InNi$_3$ (Pm$\bar{3}$m), +2.4% uniaxial strain along [001]
functional: DFT-r2SCAN
volume: 12.7 Å³/atom

CdAg (R-3m)
functional: DFT-PBEsol
volume: 18.2 Å³/atom
expt.: CdAg (Pm-3m): volume = 18.46 Å³/atom (diffraction)

CNP$_2$V$_4$ (P$\bar{3}$m1)
functional: PET-OMat-S (machine-learned potential)
volume: 11.1 Å³/atom

Be$_3$S$_3$SeZn (P3m1)
functional: DFT-PBEsol
volume: 16.1 Å³/atom